Simulation summary

NbTa<sub>2</sub>W<sub>3</sub> (P-3m1) by r2SCAN => atomic volume 17 A^3/atom
InSe (I4/mmm) by r2SCAN+D3(BJ) => atomic volume 25 A^3/atom
LiTiZnGa (Pmmm) by r2SCAN+D3(BJ)-ATM => atomic volume 15 A^3/atom
Nb7Au (P4/mmm) by r2SCAN => atomic volume 18 A^3/atom
Cu<sub>2</sub>GeTe<sub>3</sub> (Imm2) by r2SCAN => atomic volume 27 A^3/atom
Cl (P2<sub>1</sub>/c) by LDA => atomic volume 23 A^3/atom; vs experiment: Cl (Cmce): volume = 28.86 Å³/atom (113 K, diffraction)
Y3InO (Pm-3m) by HSE12s => atomic volume 22 A^3/atom
Nb<sub>5</sub>WC<sub>3</sub>N<sub>3</sub> (P3m1) by MS0 => atomic volume 11 A^3/atom